Computed values

1. calcium dihydride (No. 225): DFT (PBE) volume 13.3 Å³/atom; vs expt.: CaH2 (Pnma): volume = 12.23 Å³/atom (293 K, diffraction)
2. Ni₃PSn₂Cl (No. 160), uniaxial [112̄0] strain of -1%: DFT (PBE) volume 16.9 Å³/atom
3. CrS2 (P-3m1), +1.6% biaxial strain in the (0001) plane: rev-vdW-DF2 volume 17.1 Å³/atom
4. AgAl (Pm), -1.5% biaxial strain in the (001) plane: PET-OMAD-S (machine-learned potential) volume 15.9 Å³/atom; vs expt.: unstrained AgAl (R-3m): volume = 17.18 Å³/atom (diffraction)